Calculations on AlBeV<sub>6</sub> [Pm-3, No. 200] with DFT-PBE yield a volumetric mass density of 5.42 g/cm³, a ΔE vs. competing phases of 66 meV per atom, a cohesive energy of 4.98 eV/atom and a DOS at E<sub>F</sub> of 1.85 per eV per atom. Calculations on mercuric chloride (HgCl<sub>2</sub>) [Pnma, No. 62] with DD-r2SCANH with spin-orbit coupling yield a calculated band-gap energy of 5.29 eV. When it is measured, the optical gap is 4.45 eV (300 K, optical absorption edge). Calculations on niobium monoxide (NbO) [Pm-3m, No. 221] with DFT-PBE yield a volumetric mass density of 7.15 g/cm³, a ΔE vs. competing phases of -75 meV per atom, a cohesive energy of 7.07 eV/atom and a DOS at E<sub>F</sub> of 0.40 per eV per atom. Measurements on it find a density of 7.3 g/cm³ (X-ray) and a cohesive energy of 7.3 eV per atom (heat of atomization of crystalline solid). With PBE+U, we obtain for BMnO<sub>3</sub> [C2/c, No. 15] a magnetization M of 0.80 μB per atom. With r2SCAN+rVV10, we obtain for BrCl<sub>4</sub>Ho<sub>5</sub>O<sub>5</sub> [P4/ncc, No. 130] (remark: 4f levels left out) a calculated band-gap energy of 5.30 eV. With DFT-r2SCAN, we obtain for Ti4RuSi3 [I4/mcm] (remark: metallic, and in good metals electrons carry most of the heat) an average sound velocity v<sub>m</sub> of 5.43 km s⁻¹, a highest acoustic velocity v<sub>max</sub> over all propagation directions of 8.53 km s⁻¹, a min. single-crystal sound speed (all directions) of 4.41 km s⁻¹, a polycrystalline specific acoustic impedance ρv_L of 43.1 MRayl and a Cahill minimum thermal conductivity κ<sub>min</sub> at 300 K of 1.29 W/m-K. With GW (G0W0@r2SCAN), we obtain for AlF<sub>6</sub>H<sub>3</sub>MgO [Ima2, No. 46] a calculated band-gap energy of 12.45 eV. Calculations on CoO<sub>3</sub>Rb<sub>2</sub> [C2/m, No. 12] with r2SCAN+U yield a magnetization M of 0.00 μB per atom.